InGaAsSb [R3m, #160] by DFT (PBEsol) -> volume 28.4 Å³ per atom
SnGeSiO₆ [P2, #3] by DFT (PBEsol) -> mean electron effective mass 0.49 electron masses
NbMoAl10 [R-3] by WC -> density of states within about 0.4 eV of the Fermi level 0.222 states/eV per atom
lead zirconate titanate 50/50 (Pb₂ZrTiO₆) [P4mm, #99], -1% (100) biaxial strain by DFT (PBEsol) (remark: doubtful) -> mean electron effective mass 0.51 electron masses
In6Sn [C2/m], +1.5% biaxial strain in the (001) plane, other dimensions held by DFT (PBEsol) -> mean in-plane stress, positive in tension 1.525 GPa
Rh₃Te₈ [R3̄, #148], ε_[11̄00] = -0.75%, uniaxial by PW91 -> density of states within about 0.4 eV of the Fermi level 0.366 states/eV per atom, energy relative to the unstrained cell 0.410 meV/atom, uniaxial stress, positive in tension -0.734 GPa
B2AlSb3 [P3m1] by SCAN (remark: doubtful) -> density of states within about 0.4 eV of the Fermi level 0.098 states/eV per atom
lead(II) zirconate (PbZrO₃) [Amm2, #38] by PET-OMat-S (machine-learned potential) -> lowest optical phonon at the zone centre (negative if imaginary) -66.08 cm⁻¹
rock-salt lanthanum monophosphide [Fm3̄m, #225] by DFT (PBE) -> longitudinal speed of sound in a polycrystal 5.174 km/s, transverse speed of sound in a polycrystal 3.018 km/s, elastic Debye temperature 328.8 K
Sc₆TiTe₂ [P6̄2m, #189], at the lattice parameters of Sc₆NiTe₂ by DFT (PBEsol) -> net magnetic moment 0.12 μB per atom
zirconium titanate (ZrTiO₄) [C2, #5], at the lattice parameters of ZrSnO₄ by HSE03 -> computed smallest direct gap 4.992 eV [lab value: unstrained ZrTiO4 (alloy, Pbcn): band gap = 3.65 eV (diffuse reflectance at room temperature)]
gadolinium dodecaboride (GdB₁₂) [Fm3̄m, #225], ε = +2% along [110], all other strain components zero by MACE-MPA-0 (machine-learned potential) -> energy relative to the unstrained cell 4.457 meV/atom, uniaxial stress, positive in tension 8.655 GPa
Cd₆S₅Te [P3m1, #156] by MACE-MPA-0 (machine-learned potential) -> volume 27.9 Å³ per atom
hcp columbium [P6₃/mmc, #194] by PET-OMAD-S (machine-learned potential) -> volume 18.0 Å³ per atom [lab value: Nb (Im-3m): volume = 18.56 Å³/atom (diffraction)]
CuCo2Ni [P4/mmm] by DFT (PBEsol) -> net magnetic moment 0.97 μB per atom
MgZnO₂ [Pmn2₁, #31], ε_[010] = -3%, uniaxial by rigid-ion Morse (force field) -> energy relative to the unstrained cell 2.929 meV/atom, uniaxial stress, positive in tension -2.560 GPa